DFT results

Within SCAN, NaNbO3 [P4mm] is found to have a theoretical smallest direct gap of 3.056 eV. In experiments on NaNbO3 (Pbcm), the smallest direct gap is 4.45 eV (295 K, spectroscopic ellipsometry). VInAs [C2] was studied in LDA (VWN), where its density of states N(E) averaged over approximately EF ± 0.2 eV equals 0.629 states/eV per atom.